Simulation summary

vdW-DF-cx gives 1T-GeSe₂ (P3̄m1, #164) (at the lattice parameters of SnSe₂) a mean Fermi velocity of 3.351 10⁵ m/s.
optB88-vdW gives LuNi₂B₂C (I4/mmm, #139) a volume of 10.7 Å³/atom.
MACE-MPA-0 (machine-learned potential) predicts that ordered Sn₀.₅Ge₁.₅SiN₄ (Pm, #6) (remark: without LO-TO splitting) has a top optical phonon of 882 cm-1.
vdW-DF-C09 gives CdCl2-type CoCl₂ ([112̄0] axis strained uniaxially by +0.8%) a largest spin moment on one atom of 2.464 μB, an energy relative to the unstrained cell of -0.024 meV/atom and a uniaxial stress, positive in tension of -0.055 GPa. Experimentally, unstrained CoCl2 (rhombohedral, R-3m) has an ordered moment of 3.1 μB (for Co, neutron diffraction).
LDA gives SiIn (P6₃mc, #186) a density of states within about 0.2 eV of the Fermi level of 0.438 states/eV per atom, a mean Fermi velocity of 8.296 10⁵ m/s and an energy relative to the I-4m2 structure of 113.9 meV/atom.
optB88-vdW gives GaSb₂ (Pa3̄, #205) a volume of 28.4 Å³/atom.
MACE-MPA-0 (machine-learned potential) gives Bi2GaInSe6 (P-6m2) a shear modulus (Hill average) of 9.08 GPa, a Young's modulus (Hill average) of 25.61 GPa, an elastic constant C11 of 57.21 GPa, an elastic constant C12 of 51.99 GPa, an elastic constant C13 of 35.89 GPa and an elastic constant C33 of 68.05 GPa.
GGA-PBE predicts that SnSiGe2 (P3m1) (+1.5% uniaxial strain along [1-100]) has a lattice constant a of 4.221 Å, a lattice constant c of 20.47 Å, a density of 4.652 g/cm³, a mean distance to the nearest neighbour of 2.508 Å, a shortest distance from Si to its first shell of neighbours of 2.423 Å and a longest distance from Si to its first shell of neighbours of 2.546 Å.
GGA-PBEsol predicts that ordered CdS₀.₅Se₀.₅ (P3m1, #156) has a volume of 26.4 Å³/atom.
GW (G0W0 from PBE) gives wurtzite MgTe (P6₃mc, #186) ((0001)-plane biaxial strain: +1.5%, cell clamped out of plane) a calculated smallest direct gap of 3.331 eV. In the lab, unstrained MgTe (β, wurtzite, P63mc) shows a band gap of 3.49 eV (direct).
r²SCAN gives simple cubic Bi a volume of 34.5 Å³/atom. Measurements on Bi (R-3m) find a volume of 35.38 Å³/atom (diffraction).
revPBE predicts that TlAlSb₂ (P4̄m2, #115) (remark: doubtful: it includes the strain energy of another functional's geometry) has an energy of formation of -0.01 eV/atom.
GGA-PBE gives TiAs (Fm3̄m, #225) a density of states within about 0.2 eV of the Fermi level of 0.754 states/eV per atom and a mean Fermi velocity of 4.459 10⁵ m/s.
rev-vdW-DF2 predicts that ordered SnS₁.₅Se₀.₅ (P3m1, #156) (+0.75% equibiaxial strain in (0001)) has an energy relative to the unstrained cell of 1.050 meV/atom and a mean in-plane stress, positive in tension of 0.968 GPa.
rev-vdW-DF2 gives ZrGeSn₂S₄Se₄ (P3m1, #156) an energy of formation of -0.63 eV/atom.
PBE+D3(BJ) predicts that ordered W₀.₅Mo₀.₅Te₂ (P2₁/m, #11) ([100] axis strained uniaxially by +2.4%) has a lattice constant a of 6.448 Å, a lattice constant b of 3.446 Å, a lattice constant c of 13.26 Å, a density of 8.943 g/cm³, a mean distance to the nearest neighbour of 2.730 Å and a shortest distance from Te to its first shell of neighbours of 2.692 Å.
r²SCAN predicts that ordered In₀.₇₅Ga₀.₂₅P₀.₅As₀.₅ (R3m, #160) has a shear modulus (Hill average) of 34.70 GPa, a Young's modulus (Hill average) of 88.49 GPa, an elastic constant C11 of 117.7 GPa, an elastic constant C12 of 41.83 GPa and an elastic constant C13 of 35.31 GPa.
GGA-PBEsol predicts that Zn₂Cd₃Sn₃O₈ (C2, #5) has a hole mass (harmonic mean over directions) of 0.751 m_e.
GGA-PBE gives BaFe₂HfO₆ (R3, #146) a calculated smallest direct gap of 1.167 eV.
rigid-ion Morse (force field) predicts that ZrSi2O6 (C222) has a volume of 17.7 Å³/atom.
RPBE gives Ta₃VC₄ (Cmmm, #65) a density of states within about 0.4 eV of the Fermi level of 0.384 states/eV per atom.
r²SCAN gives ordered Sn₀.₇₅Ge₀.₂₅O₂ (I4̄2m, #121) (-2.4% equibiaxial strain in (001)) a calculated band gap of 1.98 eV.
r²SCAN predicts that a two-dimensional structure of TaTe₂ (biaxially strained in plane by +3%) has a density of states within about 0.2 eV of the Fermi level of 0.894 states/eV per atom, an energy relative to the unstrained cell of 22.13 meV/atom and a mean in-plane stress, positive in tension of 2.833 N/m.
PET-OMat-S (machine-learned potential) gives MoAl₃ (I4/mmm, #139) an energy of formation of -0.27 eV/atom.